DFT results

β-tungsten
functional: LDA
volume per atom: 15.6 A^3/atom
measured: volume 16.42 Å³/atom (diffraction)